First-principles data

At the r2SCAN+SOC level, SnGe (F-43m, No. 216) (remark: doubtful) shows an electronic density of states near the Fermi level (within about 0.2 eV) of 0.014 states/eV per atom.
At the LDA+SOC level, Hg₂TeS (P4/mmm, No. 123) (on the lattice of In2TeS) (remark: doubtful) shows an electronic density of states near the Fermi level (within about 0.2 eV) of 0.841 states/eV per atom and an average v_F of 3.715 10⁵ m/s.
According to LDA, CdSiBi2 (P3m1) has a mean atomic volume of 32.7 A^3/atom.
According to rigid-ion Morse (force field), orthorhombic strontium zirconate (Pnma, No. 62) has a mean atomic volume of 14.0 A^3/atom. Experimentally, it has a volume of 13.79 Å³/atom (diffraction).
At the AM05 level, MgZnO₂ (Pmc2₁, No. 26) (+1% uniaxial strain along [100]) shows an E_strain of 0.430 meV/atom and a σ (uniaxial, tension positive) of 1.106 GPa.
At the vdW-DF-C09 level, Nb₃MoS₈ (Pmm2, No. 25) (remark: doubtful) shows an electronic density of states near the Fermi level (within about 0.4 eV) of 0.580 states/eV per atom.
At the PBE level, RbCaInP₂ (P-4m2, No. 115) (remark: doubtful) shows a direction-averaged hole mass m_h (harmonic mean) of 4.041 m₀.
According to PBEsol, CoPt (Pm-3m) (on the lattice of CoFe) (remark: doubtful) has an elastic stiffness c11 of 302.2 GPa.